First-principles data

LuSiO (R3̄m) | PBE0-1/3 | theoretical band gap 2.36 eV
Ta₂O₅ (Pnma), lattice fixed to that of V₂O₅ | HSE06 hybrid DFT | theoretical smallest direct gap 4.926 eV | median energy of the optical transitions 9.931 eV [measured: unstrained Ta2O5 (Amm2): band gap = 4.0 eV (powder, diffuse reflectance)]
V7Sn (I4/mmm) | MACE-MPA-0 (machine-learned potential) | volume 14.3 Å³/atom
Fe₂InS₂ (I4/mmm) | DFT (PBEsol) | formation energy -0.45 eV/atom
ZrSnPt₃Se₁₀ (P3m1) | r2SCAN+rVV10 | density of states within about 0.4 eV of the Fermi level 0.136 states/eV per atom
AlCl3 (C2/c), at 2 GPa | rev-vdW-DF2 | density 2.479 g/cm³ | mean distance to the nearest neighbour 2.146 Å | mean distance from the Al site to its 4 nearest neighbours 2.234 Å [measured: AlCl3 (hexagonal) at ambient pressure: density = 2.44 g/cm³ (298 K, fused solid)]
Pb4Cd2O4BrCl3 (P1), +1.5% biaxial strain in the (010) plane, other dimensions held | vdW-DF3-opt2 | theoretical band gap 2.26 eV
B5PAs3Sb (R3m) | r2SCAN meta-GGA | electron effective mass 0.31 m_e
ZnHgSeTe (P3m1) | DFT (PBEsol) | volume 28.3 Å³/atom
AgAlS2 (Pna21) | optB88-vdW | electron effective mass 0.22 m_e
orthorhombic perovskite BaTiO₃ | HISS+SOC | theoretical band gap 4.60 eV [measured: BaTiO3 (P4mm): band gap = 3.2 eV]
SnSiAs₂ (I4̄2d) | LAK (remark: doubtful: it relaxed to a cell whose proportions differ from the given one's by over 8%) | formation energy 0.18 eV/atom
Ti₄Ag₃AuGa₈ (I4/mmm) | MACE-MPA-0 (machine-learned potential) (remark: without LO-TO splitting) | highest zone-center phonon 199 cm-1
CrPd6Au2 (C2/m) | r2SCAN meta-GGA | density of states within about 0.2 eV of the Fermi level 1.113 states/eV per atom | spin polarisation near the Fermi level 41.79 % | largest spin moment on one atom 3.554 μB
Hf₃SnC₂ MAX phase | r2SCAN meta-GGA | density 11.99 g/cm³ | mean distance to the nearest neighbour 2.395 Å | lattice constant a 3.319 Å | lattice constant c 19.69 Å | mean distance from the Sn site to its 12 nearest neighbours 3.196 Å [measured: density = 12.3 g/cm³ (theoretical density from lattice parameters), a = 3.316, c = 19.611 Å (polycrystal)]
Cd₂Mg₄S₅Se (P3m1) | r2SCAN meta-GGA | density 3.223 g/cm³ | mean distance to the nearest neighbour 2.484 Å | lattice constant a 4.085 Å | lattice constant c 20.02 Å | mean distance from the Mg site to its 4 nearest neighbours 2.476 Å
Ti₂FePt (P4/mmm) | DFT (PBEsol) | lowest optical phonon at the zone centre (negative if imaginary) 94.39 cm⁻¹
Mg₂Hg₃S₅ (I4̄m2) | r2SCAN meta-GGA | volume 24.6 Å³/atom
CuGaTeS (Cc), under biaxial strain of +2% in the (001) plane, other dimensions fixed | B3PW91 | theoretical smallest direct gap 1.730 eV
FeB-type TiSi, applied [001]–[100] shear of +2.4% | N12 | density of states within about 0.2 eV of the Fermi level 0.328 states/eV per atom | energy relative to the unstrained cell 2.789 meV/atom | shear stress 2.597 GPa
SrLaFe2O5 (P4/mmm) | N12 | magnetic moment 0.67 μB/atom
L12 CrPt₃, (110) plane strained biaxially by -3% | PBEsol+DMFT | largest lasting moment of a d shell in the paramagnet 3.187 μB | largest instantaneous moment of a d shell 3.512 μB
Cs₂PuO₂Cl₄ (C2/m) | DFT (PBEsol) | formation energy -2.16 eV/atom
Hf2ZrTi3Sn3 (Amm2) | DFT (PBEsol) | theoretical band gap 0.00 eV